According to DFT (r2SCAN), Ga5CoCe in P4/mmm, no. 123 has a rigidity modulus of 64.4 GPa and a modulus of elasticity of 157 GPa.
According to DFT (r2SCAN), PaNi2BC2 in I4mm has a heat of formation of -0.31 eV per atom.
According to r2SCAN+rVV10, NiS2 in Pbca has a volume per atom of 16.1 Å^3/atom. Measurements on NiS2 (Pa-3) find a volume of 15.24 Å³/atom (135 K, diffraction).
At the DFT (r2SCAN) level, Nb3Li5O6F3 in P-62m, no. 189 shows a magnetization M of 0.00 μ_B/atom.
At the DFT (r2SCAN) level, TiOF in Pmmn (remark: the magnetic order is undecided) shows a ferromagnetic stabilization energy relative to the lowest competing magnetic order of -1 meV per magnetic atom.
According to DFT (r2SCAN), NiGdC2 in Cc, no. 9 has a rigidity modulus of 96 GPa and a modulus of elasticity of 241 GPa.
According to DFT (PBE), Eu2AlF7 in C2/m has a theoretical smallest valence-to-conduction band separation at the same k-point of 0.23 eV.
According to DFT (PBE), AuRbTe in Pmma, no. 51 has a volume per atom of 41.7 Å^3/atom. Measurements on it find a volume of 36.20 Å³/atom (diffraction).
According to DFT (r2SCAN), CuPtZr2 in Fm-3m, no. 225 has a volume per atom of 18.0 Å^3/atom.
According to hybrid DFT (HSE06), K2CuP in Cmcm has a theoretical VBM–CBM gap of 1.89 eV.
According to r2SCAN+rVV10, NeTl2Ca3O4 in P-3m1 has a theoretical VBM–CBM gap of 2.46 eV.
According to DFT (r2SCAN), V2MnNaSe4 in R-3m, no. 166 has a heat of formation of -1.06 eV per atom.
At the DFT (r2SCAN) level, Nb3NaO6 in C2/m, no. 12 shows a volume per atom of 13.9 Å^3/atom.
At the r2SCAN+rVV10 level, NaSbSe2 in Cc shows a heat of formation of -0.73 eV per atom.
At the hybrid DFT (HSE06) level, Ba2SeI2 in R-3m, no. 166 shows a theoretical VBM–CBM gap of 3.67 eV.
According to r2SCAN linear response, Monte Carlo, VHO in P4/mmm, no. 123 has an antiferromagnetic ordering temperature T_N from linear-response exchange parameters of 1008 K.